First-principles data

At the r2SCAN meta-GGA level, triclinic TaNb7AlGaGe2 [P1] shows a mass density of 8.711 g/cm3, a mean NN distance of 2.660 Å, a unit-cell edge length a of 5.206 Å, a b-axis length of 6.268 Å, a lattice constant c of 6.270 Å and a mean separation ⟨d⟩ between tantalum and its 15 closest neighbors of 3.078 Å.
According to DD-r2SCANH, orthorhombic MgTiO3 [Cmcm] has a calculated bandgap of 4.17 eV. Experiment gives MgTiO3 (geikielite, R-3) a band gap of 3.7 eV.
According to HSE06 hybrid DFT, Ga4AlSb5 [R3m] has a calculated bandgap of 0.86 eV. In the lab, Al0.2Ga0.8Sb (alloy, F-43m) shows a band gap of 0.94 eV (300 K, cast ingot, p-type 8.6e17 to 2.8e18 cm-3, optical).
According to HSE06 hybrid DFT, orthorhombic CaO2 [Cmcm] has a lowest Γ-point phonon frequency excluding acoustic modes (imaginary reported as negative) of 56.47 cm^-1.
According to DFT (PBEsol), LiLaTe2 [P3m1] has a mass density of 4.977 g/cm3, a mean NN distance of 2.857 Å, a unit-cell edge length a of 4.554 Å, a lattice constant c of 7.449 Å and an average distance from the La site to its 6 nearest neighbors of 3.194 Å.
According to r2SCAN meta-GGA, orthorhombic TiSi4C5 [Imm2] has a bulk modulus B of 212 GPa.
At the PET-OMat-S (machine-learned potential) level, delafossite CuAlO2 [R-3m] (-1% uniaxial strain along [0001]) shows a volume per atom of 10.1 Å^3/atom. In experiments on unstrained CuAlO2 (R-3m), the volume is 10.04 Å³/atom (diffraction).
According to HSE06 hybrid DFT, AgAlO2 [Pna21] has a lowest Γ-point phonon frequency excluding acoustic modes (imaginary reported as negative) of 49.91 cm^-1.
According to r2SCAN meta-GGA, monoclinic VPtGe [P21/m] (+4.5% biaxial strain in the (100) plane, other dimensions held) (remark: without LO-TO splitting) has a maximum zone-center phonon frequency (no LO-TO splitting) of 264 cm^-1.
According to PET-MAD-S 1.6 (machine-learned potential), HgZnS2 [Pna21] (+2% biaxial strain in the (001) plane) has a volume per atom of 23.2 Å^3/atom.
According to HLE17, GeSiC2 [P-4m2] (at 2.5 GPa) has a calculated E_g (direct) of 2.526 eV.
At the r2SCAN+D3(BJ)-ATM level, orthorhombic Li3Ti3Ir3SnSi2 [Imm2] shows a mean high-frequency relative permittivity of 17.01 and a direction-averaged n(0) of 4.125.
According to GAM, monoclinic SrY2Te4 [P2/m] has a formation energy of -1.09 eV/atom.
According to r2SCAN meta-GGA, monoclinic SiCO2Cl [C2/m] has a calculated bandgap of 1.59 eV.
According to BLYP, tetragonal SnS [I41md] (remark: without LO-TO splitting) has a maximum zone-center phonon frequency (no LO-TO splitting) of 183 cm^-1.
At the evGW0@r2SCAN level, cubic RbTaF6 [Fm-3m] (+3% uniaxial strain along [111], other dimensions held) shows a calculated E_g (direct) of 11.94 eV.